Calculated properties

Ta<sub>2</sub>Mo<sub>4</sub>CN<sub>5</sub> (space group P3m1) by PBEsol => DOS within ~0.4 eV of E<sub>F</sub> 0.391 states/eV per atom
ordered PbS<sub>0.5</sub>Se<sub>0.5</sub> (space group Pmm2), +1% axial strain in the [010] direction by WC (remark: doubtful) => calculated minimum direct band gap 0.262 eV [observed: unstrained PbS0.5Se0.5 (alloy, Fm-3m): band gap = 0.33 eV (300 K)]
BaCa<sub>2</sub>PbO (space group P4/mmm), under biaxial strain of +0.5% in the (100) plane by LAK => calculated band gap 0.00 eV
ordered Si<sub>0.5</sub>Ge<sub>0.5</sub> (space group Pnma), +3% strain along the [010] axis, no transverse cell relaxation by GFN1-xTB (tight binding) => strain energy E<sub>s</sub> 8.263 meV per atom, axial stress under uniaxial loading (tensile positive) 3.693 GPa
ordered Cd<sub>0.5</sub>Zn<sub>0.5</sub>SnO<sub>3</sub> (space group R3), -1% axial strain in the [11-20] direction by r²SCAN => length of lattice vector c 14.51 angstrom, density ρ 6.958 g/cc, mean distance to the closest neighbouring atom 2.060 angstrom, shortest Sn–neighbor distance in the first coordination shell 2.031 angstrom, longest Sn bond length in the first coordination shell 2.139 angstrom, average strain perpendicular to the loading direction 0.380 %
Mg3Zn5S7Se (space group P3m1) by HSE06@PBE => calculated minimum direct band gap 2.834 eV
ordered MoSe<sub>0.5</sub>Te<sub>1.5</sub> (space group Imm2), under biaxial strain of -1% in the (010) plane by rev-vdW-DF2 => longest Te bond length in the first coordination shell 2.738 angstrom, (010) out-of-plane strain 0.496 %
AlGaHfMoO<sub>8</sub> (space group Cm), under biaxial strain of -1.2% in the (010) plane by vdW-DF-C09 (remark: doubtful) => direction-averaged hole mass m<sub>h</sub> (harmonic mean) 6.957 m0